Simulation summary

compound & space group & theory & atomic volume [Å³ per atom] & measured \\
\hline
LiAg$_3$Pd$_2$H$_4$ & Amm2, orthorhombic & DFT-PBEsol & 10.7 & - \\
SnSSe & P2$_1$/m, monoclinic & PBE+D3(BJ) & 24.0 & - \\
Al2InGaTe4 & I222 & PET-MAD-S 1.6 (machine-learned potential) & 29.6 & - \\
ordered Cs$_{0.75}$K$_{0.25}$F & Pm$\bar{3}$m, cubic & DFT-r2SCAN & 25.6 & - \\
TiFeCo$_2$ & Fm$\bar{3}$m, cubic & DFT-PBE & 12.4 & - \\
RuIr$_2$NiSi$_8$ & Cmmm, orthorhombic & DFT-PBEsol & 14.6 & - \\
TaSe2 & P63/mmc & DFT (LDA) & 20.9 & volume 21.58 Å³/atom (diffraction) \\
GaB$_2$N$_3$ & Imm2, orthorhombic & DFT-PBEsol & 7.4 & - \\
TiSn$_2$O$_6$ & C222, orthorhombic & DFT-PBE & 22.4 & - \\
MgCdGe2O6 & R3 & DFT-PBEsol & 10.5 & - \\
B2NP & R3m & DFT-PBEsol & 8.7 & - \\
MnZnPd2 & Pmmm & PET-OMat-S (machine-learned potential) & 14.8 & - \\
Ta3MoWC5 & Imm2 & revPBE & 11.0 & - \\
ordered Ga$_{0.5}$Sc$_{1.5}$BN$_3$ & Cm, monoclinic & DFT-PBE & 10.8 & - \\
ordered PdGe$_{0.5}$Si$_{0.5}$ & Pmn2$_1$, orthorhombic & PET-OMAD-S (machine-learned potential) & 15.2 & - \\
ordered CdCl$_{1.5}$Br$_{0.5}$ & P3m1, trigonal & PBE+D3(BJ) & 26.0 & - \\
chalcopyrite AgAlSe$_2$ & I$\bar{4}$2d, tetragonal & PET-MAD-S 1.6+D3(BJ) (machine-learned potential) & 24.1 & volume 23.83 Å³/atom (diffraction) \\
CuIr & P4/mmm, tetragonal & DFT-PBE & 13.5 & - \\
SnS$_2$ & Fd$\bar{3}$m, cubic & DFT (LDA) & 22.3 & - \\
Hf$_2$ZrS$_6$ & C2/m, monoclinic & vdW-DF-C09 & 21.4 & - \\
FePt & R$\bar{3}$m, rhombohedral & DFT-PBEsol & 13.5 & FePt (P4/mmm): volume 13.70 Å³/atom (diffraction) \\
LiPt$_6$Cd & P4/mmm, tetragonal & DFT-PBEsol & 14.9 & - \\
anatase TiO$_2$ & I4$_1$/amd, tetragonal & Buckingham (force field) & 11.3 & volume 11.17 Å³/atom (diffraction) \\
KNaI2 & R-3m & PET-MAD-S 1.6 (machine-learned potential) & 38.3 & - \\